Simulation summary

Bi<sub>2</sub>ZrO<sub>5</sub> (Cmc2<sub>1</sub>)
functional: GGA-PBEsol
cell volume per atom: 16.2 Å3/atom

WP2 (Cmc21), -2% biaxial strain in the (100) plane
functional: MACE-MPA-0 (machine-learned potential)
cell volume per atom: 14.2 Å3/atom
measured: unstrained WP2 (Cmc21): volume = 14.64 Å³/atom (diffraction)

VWRhNi (Pmmm)
functional: HSE12
cell volume per atom: 13.0 Å3/atom

ScCuSe<sub>2</sub> (P-42<sub>1</sub>m)
functional: optB88-vdW
cell volume per atom: 20.4 Å3/atom

Na<sub>3</sub>Ag<sub>3</sub>Sb<sub>2</sub> (R-3m)
functional: GGA-PBEsol
cell volume per atom: 25.0 Å3/atom

YPdAs (F-43m)
functional: r²SCAN
cell volume per atom: 21.3 Å3/atom

VIr3 (Pm-3m), at 3 GPa
functional: GGA-PBEsol
cell volume per atom: 13.6 Å3/atom
measured: VIr3 (Pm-3m) at ambient pressure: volume = 13.85 Å³/atom (diffraction)

ScPt<sub>2</sub>In (P4/mmm)
functional: GGA-PBEsol
cell volume per atom: 17.3 Å3/atom

Cs<sub>2</sub>CaZnAs<sub>2</sub> (P-4m2)
functional: GGA-PBEsol
cell volume per atom: 31.0 Å3/atom

Rb4AuBr3 (Cmmm)
functional: MACE-MPA-0 (machine-learned potential)
cell volume per atom: 42.3 Å3/atom

Pb<sub>4</sub>HgS<sub>5</sub> (I4)
functional: MACE-MPA-0 (machine-learned potential)
cell volume per atom: 26.3 Å3/atom

K<sub>2</sub>NaVO<sub>8</sub> (I-42m)
functional: GGA-PBEsol
cell volume per atom: 13.2 Å3/atom

coesite (silica) (C2/c), +0.5% isotropic strain within the (010) plane
functional: Vashishta (force field)
cell volume per atom: 11.9 Å3/atom
measured: unstrained SiO2 (C2/c): volume = 12.71 Å³/atom (diffraction)

Cu<sub>2</sub>GeS<sub>3</sub> (copper germanium sulfide) (Imm2)
functional: HSE06
cell volume per atom: 18.6 Å3/atom

Mg<sub>2</sub>AlGeP (P2<sub>1</sub>/m)
functional: GGA-PBEsol
cell volume per atom: 19.8 Å3/atom

InGaAl2Sb4 (P-42m)
functional: GGA-PBEsol
cell volume per atom: 30.2 Å3/atom

CuAu-ordered GaAs<sub>0.5</sub>P<sub>0.5</sub>, 1/1 superlattice
functional: r²SCAN
cell volume per atom: 21.5 Å3/atom

NaAgPtCl6 (P312)
functional: HSE06
cell volume per atom: 26.2 Å3/atom

α-tin telluride
functional: mBEEF
cell volume per atom: 31.5 Å3/atom
measured: SnTe (Fm-3m): volume = 31.45 Å³/atom (diffraction)

VFeCoSi (F-43m)
functional: GGA-PBEsol
cell volume per atom: 10.9 Å3/atom

Zr<sub>2</sub>TaNbO<sub>8</sub>F<sub>2</sub> (P2), +0.75% isotropic strain within the (001) plane
functional: r²SCAN
cell volume per atom: 13.4 Å3/atom

TaPt (P4/mmm)
functional: TM
cell volume per atom: 16.0 Å3/atom

B20 ruthenium monosilicide, ε_[110] = -1%, uniaxial
functional: SOGGA11
cell volume per atom: 13.4 Å3/atom

pyrite-type Ir<sub>3</sub>Te<sub>8</sub> (R-3)
functional: mBEEF
cell volume per atom: 24.0 Å3/atom